Task: estimate the PBE+D3 result for AsF5 in I4/m (-1.6% biaxial strain in the (001) plane) (remark: doubtful: it relaxed to a cell whose proportions differ from the given one's by over 8%).
Answer: mean atomic volume 12.0 A^3/atom
As measured, unstrained AsF5 (P63/mmc) has a volume of 15.42 Å³/atom (diffraction).

Q: What does PET-OMat-S (machine-learned potential) give for Ga<sub>3</sub>YN<sub>4</sub> in P-43m?
A: The E<sub>f</sub> is -0.63 eV atom⁻¹.

Q: What does optB88-vdW give for SnGe<sub>3</sub>S<sub>4</sub> in Pm (ε_[100] = +1%, uniaxial)?
A: The mean atomic volume is 23.3 A^3/atom.

Q: What does GFN1-xTB (tight binding) give for In<sub>2</sub>Ga<sub>2</sub>AlP<sub>5</sub> in R3m (under 0.5 GPa)?
A: The mean atomic volume is 23.3 A^3/atom.

Q: What does MACE-MPA-0 (machine-learned potential) give for CsV<sub>2</sub>P<sub>2</sub> in I4/mmm?
A: The shear modulus (VRH average) is 26.20 GPa, the polycrystalline Young's modulus (Hill) is 66.07 GPa, the single-crystal elastic constant C11 is 54.07 GPa, the single-crystal elastic constant C12 is 31.91 GPa, the single-crystal elastic constant C13 is 37.71 GPa and the single-crystal elastic constant C33 is 121.7 GPa.

Task: estimate the RPBE result for InGaTe2 in P4/mmm.
Answer: mean atomic volume 29.8 A^3/atom

Q: What does DFT (PBEsol) give for In<sub>3</sub>P<sub>2</sub>As in Cm (-3% (001) biaxial strain)?
A: The mean atomic volume is 25.3 A^3/atom.

Task: estimate the PET-OMat-S (machine-learned potential) result for manganese selenide (MnSe) in P6<sub>3</sub>/mmc (remark: not the ground state).
Answer: lowest zone-center optical phonon frequency (negative if imaginary) 127.2 cm^-1

Q: What does DFT (PBEsol) give for SiGe<sub>2</sub>N<sub>4</sub> in P2<sub>1</sub>/m (+1% (001) biaxial strain)?
A: The mean atomic volume is 12.0 A^3/atom.

Task: estimate the DFT (PBE) result for ilmenite-type magnesium metagermanate in R-3.
Answer: ρ 4.769 g/cm^3, mean nearest-neighbour distance 1.921 Å, a-axis lattice constant 5.011 Å, unit-cell edge length c 13.93 Å and mean distance between the germanium site and the 6 closest atoms 1.933 Å
Experiment gives it a density of 4.97 g/cm³ (ilmenite) and a = 4.932, c = 13.723 Å (ilmenite, 40 K, X-ray powder diffraction).

Task: estimate the DFT (r2SCAN) result for La<sub>3</sub>YO<sub>6</sub> in Pm (-0.5% (001) biaxial strain).
Answer: E<sub>strain</sub> 0.342 meV atom⁻¹ and average in-plane stress (tensile positive) -0.558 GPa

Q: What does DFT (PBE) give for Y<sub>2</sub>Al<sub>5</sub>BN<sub>8</sub> in P3m1 (under 3 GPa)?
A: The change in cell volume is -1.818 %.

Task: estimate the DFT (r2SCAN) result for Sn<sub>3</sub>Si<sub>7</sub> in R3m ((0001) in-plane biaxial strain of -2.4%, no out-of-plane cell relaxation).
Answer: E<sub>strain</sub> 16.97 meV atom⁻¹ and average in-plane stress (tensile positive) -4.919 GPa

Task: estimate the DFT (PBEsol) result for ScLuO<sub>3</sub> in P3m1 (+1.6% (0001) biaxial strain).
Answer: relative change in the (0001) interplanar spacing -1.834 %

Q: What does AM05 give for cubic perovskite barium metaplumbate?
A: The mean atomic volume is 15.6 A^3/atom.
Experimentally, BaPbO3 (C2/m) has a volume of 15.47 Å³/atom (diffraction).

Q: What does HSE06@PBE give for yttrium niobate (YNbO<sub>4</sub>) in P2<sub>1</sub>/c?
A: The computed energy band gap is 4.12 eV.
When YNbO4 (C2/c) is measured, the optical gap is 4.3 eV (luminescence excitation spectrum).